First-principles data

formula	space group	system	measured	theory	remark	mean atomic volume [Å3/atom]
Pb3HfZr2O9	P3m1, trigonal	+1.5% (0001) biaxial strain	-	DFT-PBEsol	-	15
YGaO3	C2/m	-	-	DFT-PBEsol	-	12
MgZn4O8	F-43m, cubic	-	-	DFT-PBE	-	12
B4N3As	P-6m2, hexagonal	-	-	GFN1-xTB (tight binding)	doubtful: it relaxed to a cell whose proportions differ from the given one's by over 8%	11
ZrSiC2	P3m1, trigonal	-	-	DFT-r2SCAN	-	13
ZnTe	F-43m	-	volume = 28.08 Å³/atom (diffraction)	DFT-r2SCAN	-	28
ScInGa2O6	R3, rhombohedral	-0.75% (0001) biaxial strain	-	MACE-MPA-0 (machine-learned potential)	-	11
ZnCr2Se4	Fd-3m, cubic	-1.6% [111] uniaxial strain	-	SevenNet-0 (machine-learned potential)	-	21